## Sn₃Si₂Ge (space group Imm2), under biaxial strain of -1% in the (001) plane
PBEsol results
volume: 27 Å³ per atom

## Mg₂LaAg (space group F4̄3m)
HSE06 results
volume: 25 Å³ per atom

## Sr₂Pd₃ (space group Immm)
PET-OMat-S (machine-learned potential) results
volume: 24 Å³ per atom

## InTaO₄ (indium tantalate) (space group Cmmm)
PBEsol results
volume: 12 Å³ per atom
measured: InTaO4 (P2/c): volume = 11.98 Å³/atom (diffraction)

## MgScWO₄ (space group Imma)
HISS results
volume: 11 Å³ per atom

## Ge₂Si₂C (space group R3m)
r2SCAN results
volume: 17 Å³ per atom

## GeSiO₄ (space group Cc)
r2SCAN+D3(BJ) results
volume: 15 Å³ per atom

## Ta2CSi (space group Pmc21)
vdW-DF3-opt2 results
volume: 14 Å³ per atom

## NaLi₂Bi (space group Immm)
PBEsol+SOC results
volume: 21 Å³ per atom

## Al₆N₅As (space group P31m)
r2SCAN results
volume: 12 Å³ per atom

## V6CN2 (space group P-31m)
PBEsol results
volume: 10 Å³ per atom

## Ca2Rh3In (space group R-3m)
HSE06 results
volume: 19 Å³ per atom